First-principles data

- Au2Ag6Sb in Immm: DFT-r2SCAN (remark: doubtful) density of states N(E) averaged over approximately EF ± 0.2 eV 0.241 states/eV per atom
- VNi in Pm-3m: DFT-r2SCAN density of states N(E) averaged over approximately EF ± 0.2 eV 1.139 states/eV per atom, average vF 2.936 10⁵ m/s, spin polarisation near the Fermi level 8.30 %, maximum atom-resolved spin moment 1.591 μ_B
- Ag8Cu in C2/m: DFT-r2SCAN density of states N(E) averaged over approximately EF ± 0.2 eV 0.241 states/eV per atom
- Ge4Pd3Pt in Pm: DFT-PBEsol density of states N(E) averaged over approximately EF ± 0.2 eV 0.267 states/eV per atom
- Ga4Mn3PdY2 in P-4m2: DFT-HSE06 density of states N(E) averaged over approximately EF ± 0.2 eV 0.354 states/eV per atom, spin polarisation near the Fermi level 14.12 %, maximum atom-resolved spin moment 4.353 μ_B
- In3Mn2Pt in P4/mmm: DFT-PBEsol density of states N(E) averaged over approximately EF ± 0.2 eV 0.608 states/eV per atom, spin polarisation near the Fermi level -0.68 %, maximum atom-resolved spin moment 2.919 μ_B
- Ag2Co2Rh3 in Cm, at the lattice parameters of Co2Ag2Cu3: HSEsol density of states N(E) averaged over approximately EF ± 0.2 eV 0.413 states/eV per atom, spin polarisation near the Fermi level -38.74 %, maximum atom-resolved spin moment 2.299 μ_B
- GaIn2B2P4N in Imm2: DFT-r2SCAN density of states N(E) averaged over approximately EF ± 0.2 eV 0.047 states/eV per atom
- Nb2Pb in I4/mmm: DFT (LDA) density of states N(E) averaged over approximately EF ± 0.2 eV 0.462 states/eV per atom, average vF 4.539 10⁵ m/s
- BiGaSe2Te in R3m, under 8 GPa: DFT (LDA) density of states N(E) averaged over approximately EF ± 0.2 eV 0.225 states/eV per atom
- Bi2Cr2Ra in I4/mmm, under 1.5 GPa: TM density of states N(E) averaged over approximately EF ± 0.2 eV 0.564 states/eV per atom, maximum atom-resolved spin moment 3.702 μ_B
- Cu2LuSi in Cmcm, +2% (100) biaxial strain, out-of-plane dimension fixed: TM density of states N(E) averaged over approximately EF ± 0.2 eV 0.398 states/eV per atom
- In2Pd3 in P-3m1: DFT-r2SCAN density of states N(E) averaged over approximately EF ± 0.2 eV 0.450 states/eV per atom
- Co4PtAl5 in P4/mmm, +1.6% biaxial strain in the (001) plane: optB88-vdW density of states N(E) averaged over approximately EF ± 0.2 eV 0.498 states/eV per atom
- ZrNbSiGe in Pmmm, +0.5% biaxial strain in the (100) plane: DFT-r2SCAN density of states N(E) averaged over approximately EF ± 0.2 eV 0.536 states/eV per atom, average vF 5.633 10⁵ m/s, strain energy 0.471 meV per atom, mean in-plane normal stress in the tension-positive convention 1.007 GPa
- A15 CoV3, [110] axis strained uniaxially by +2%: DFT-r2SCAN (remark: doubtful: the average over energy may be far from the value at the Fermi level itself, and can even change the other way) density of states N(E) averaged over approximately EF ± 0.2 eV 0.659 states/eV per atom
- GeIr4La2Si3 in P-4m2: BLYP (remark: doubtful) density of states N(E) averaged over approximately EF ± 0.2 eV 0.573 states/eV per atom
- Ga3Se2 in R-3m: DFT (LDA) density of states N(E) averaged over approximately EF ± 0.2 eV 0.268 states/eV per atom
- Au2Sn in Fm-3m: OFR2 density of states N(E) averaged over approximately EF ± 0.2 eV 0.362 states/eV per atom, average vF 11.93 10⁵ m/s
- La4FeAg2 in C2/m, at 6 GPa: DFT-HSE06 (remark: doubtful: it relaxed to a cell whose proportions differ from the given one's by over 8%) density of states N(E) averaged over approximately EF ± 0.2 eV 0.628 states/eV per atom
- Ge2NiSi2Zr3 in Pmm2, at the lattice parameters of Ti3NiGe2Si2: DFT-PBEsol density of states N(E) averaged over approximately EF ± 0.2 eV 0.387 states/eV per atom
- BFe in Pnma: DFT-PBEsol density of states N(E) averaged over approximately EF ± 0.2 eV 0.802 states/eV per atom, spin polarisation near the Fermi level -76.74 %, maximum atom-resolved spin moment 1.164 μ_B, E_MAE (easy axis > 0) 0.009 meV per atom, magnetocrystalline anisotropy energy density (positive for an easy axis) 0.181 MJ/m³, orbital moment of the most magnetic element 0.025 μ_B [measured: ordered moment = 1.1 μB (for Fe, 4 K, magnetisation), magnetic anisotropy constant = 0.4 MJ/m³ (an effective constant for the orthorhombic crystal, at room temperature)]
- Ba2Ag4In3Ga in P-4m2: MN15-L density of states N(E) averaged over approximately EF ± 0.2 eV 0.700 states/eV per atom
- Si5CSn4 in R3m, -0.5% biaxial strain in the (11-20) plane: DFT-r2SCAN density of states N(E) averaged over approximately EF ± 0.2 eV 0.060 states/eV per atom, strain energy 0.648 meV per atom, mean in-plane normal stress in the tension-positive convention -0.835 GPa